| formula | symmetry | case | theory | average volume per atom [Å³/atom] | experiment |
|---|---|---|---|---|---|
| Fe₂PtNi | P2/m | -0.75% isotropic strain within the (001) plane | DFT-PBE | 12.6 | - |
| PbSiPAs | R3m | - | rev-vdW-DF2 | 23.4 | - |
| Co₆PtNi | P-6m2 | - | EAM (force field) | 11.4 | - |
| IrGe | Pnma | -0.5% biaxial strain in the (001) plane | DFT-r2SCAN | 15.6 | unstrained IrGe (Pnma): volume = 15.37 Å³/atom (diffraction) |
| ScInAl₂As₄ | P3m1 | +1.5% isotropic strain within the (0001) plane | PET-OMAD-S (machine-learned potential) | 25.8 | - |
| Tb₅Mn₁₅B₄ | P4/mmm | - | DFT-PBE | 14.6 | - |
| NiSiC | F-43m | - | DFT (LDA) | 10.2 | - |
| GeSiCSn | R3m | uniaxial [0001] strain of -2% | MACE-MPA-0 (machine-learned potential) | 18.7 | - |
| Cu₂ZnGeTe₄ | I-42m | +1% isotropic strain within the (100) plane | DFT-PBE | 28.4 | - |
| NaInF₄ | R-3m | - | DFT-PBE | 13.4 | - |
| SnGe | Pm | - | GFN1-xTB (tight binding) | 28.3 | - |
| ZnNi2O4 | Fd-3m | +3.6% biaxial strain in the (111) plane | DFT-PBE | 10.6 | - |
| double perovskite Ba₂CaIrO₆ | - | - | DFT-PBEsol | 14.4 | volume = 14.63 Å³/atom (298 K, diffraction) |
| Hf₂VN₃ | P2/m | -1.2% isotropic strain within the (001) plane | MACE-MPA-0 (machine-learned potential) | 10.8 | - |
| beta-InGaO₃ | - | uniaxial [010] strain of -1.5% | PBE+D4 | 12.6 | unstrained InGaO3 (P63/mmc): volume = 11.42 Å³/atom (diffraction) |
| BiInO₃ | Pnma | +2% isotropic strain within the (001) plane | PBE+D3 | 14.6 | unstrained BiInO3 (Pnma): volume = 13.99 Å³/atom (diffraction) |
| Ga₃AlIn₂N₆ | P31m | - | PET-OMat-S (machine-learned potential) | 12.9 | - |
| Te | Pm-3m | +2% isotropic strain within the (001) plane | PET-MAD-S 1.6 (machine-learned potential) | 33.4 | unstrained Te (P3221): volume = 33.77 Å³/atom (diffraction) |
| GaAlO3 | R-3 | -0.8% biaxial strain in the (0001) plane | PBEsol+D3 | 9.0 | - |
| BaSrSi₄ | P2/m | +1.5% isotropic strain within the (010) plane | DFT-PBEsol | 24.3 | - |
| Hf₄CN₂ | Cmme | -0.8% isotropic strain within the (001) plane | SevenNet-0 (machine-learned potential) | 13.7 | - |
| Mo₃WS₈ | Imm2 | +2% isotropic strain within the (010) plane | optB88-vdW | 19.1 | - |
| CO2 | Fd-3m | - | DFT-PBE | 10.8 | CO2 (Pa-3): volume = 14.82 Å³/atom (150 K, diffraction) |
| W₃TeO₁₂ | Pmmm | - | DFT-PBE | 14.0 | - |